Crystal  Space group  System  Theory  Remark  Result  experimental value
NdPt2  Fd-3m  -  optB88-vdW  -  lattice constant a 7.806 Å  a = 7.694 Å (C15 Cu2Mg type)
bcc elemental chromium  -  -  OFR2  -  bulk modulus 156 GPa  bulk modulus = 162 GPa (bcc, polycrystal)
NbCuK2S4  Fddd, no. 70  geometry: r2SCAN-rVV10  r²SCANh  -  calculated least direct gap 3.09 eV  -
Pr2Te4O11  C2/c, no. 15  -  LAK  4f levels left out  calculated least direct gap 4.12 eV  -
cubic RbBH4  F-43m  -  GGA-PBEsol  -  lattice constant a 6.853 Å  -
cubic dimagnesium silicide  -  structure relaxed at the r²SCAN level  r²SCAN with independent particles and G0W0's gap, at long wavelengths  -  refractive index 3.56; birefringence 0.000  refractive index = 3.65
SrGeO3 (strontium metagermanate)  Pm-3m, no. 221  -  vdW-DF2  -  lattice constant a 3.932 Å  -
orthorhombic arsenic anhydride  -  -  r²SCAN0  -  lattice constant a 4.607 Å; lattice constant b 8.420 Å; lattice constant c 8.627 Å  a = 4.626, b = 8.449, c = 8.646 Å (diffraction, on the paper's own axes)
Bi12SiO20 (bismuth silicon oxide)  I23, no. 197  structure relaxed at the r²SCAN level  G0W0@HSE06  -  calculated least direct gap 4.47 eV  -
Tl2Ba2CaCu2O8 (TBCCO-2212)  I4/mmm, no. 139  -  optB88-vdW  -  spin moment of Cu 0.00 μB  -
rock-salt KBr  Fm-3m  -  r²SCAN0  -  calculated band gap 6.65 eV  band gap = 7.4 eV
cubic zinc monosulfide  -  -  revPBE+D3  -  electronic permittivity 5.81  electronic permittivity = 5.07 (zincblende)
LaPO4  P21/c  -  HSE  -  calculated band gap 7.47 eV  band gap = 8.7 eV
CrP4  C2/c  -  rVV10  -  lattice constant a 5.253 Å; lattice constant b 10.870 Å; lattice constant c 5.845 Å; cell angle β 110.78 degrees  a = 5.191, b = 10.76, c = 5.771 Å (on the paper's own axes)
RbBO2 (rubidium metaborate)  R-3c, no. 167  -  RPBE  -  volume 18.7 Å³ per atom  volume = 16.12 Å³/atom (293 K, diffraction)
C  Fd-3m  -  r²SCAN  -  TO phonon at Γ 1324 cm⁻¹; LO phonon at Γ 1324 cm⁻¹  zone-centre TO phonon = 1332 cm⁻¹ (diamond, 300 K, Raman), zone-centre LO phonon = 1333 cm⁻¹ (diamond)
KPb2Cl5 (potassium lead chloride)  P2_1/c, no. 14  -  optB86b-vdW  it relaxed far from the starting structure  formation energy -1.58 eV per atom  -
Li2GeO3 (lithium metagermanate)  Cmc2_1, no. 36  -  revPBE+D3  -  elastic constant C33 134 GPa; elastic constant C44 50.8 GPa; elastic constant C66 35.4 GPa  -
OsTe2  Pa-3  -  B3LYP  -  calculated band gap 1.11 eV  -
β-disilver telluride  P2_1/c, no. 14  -  PBE0  -  calculated band gap 0.53 eV  band gap = 0.01 eV
V4KO10  Cmcm, no. 63  -  SCAN  -  formation energy -2.59 eV per atom  -
antifluorite dimagnesium plumbide  -  -  OFR2  -  calculated band gap 0.13 eV  -
chalcopyrite silver gallium disulfide  I-42d, no. 122  -  SCAN  -  formation energy -0.60 eV per atom  formation enthalpy = -0.7846 eV/atom (298 K, EMF)
beta-plumbous fluoride  -  -  rev-vdW-DF2  -  elastic constant C33 106 GPa; elastic constant C44 20.9 GPa; elastic constant C66 20.9 GPa  C44 = 24.54 GPa (fluorite, single crystal)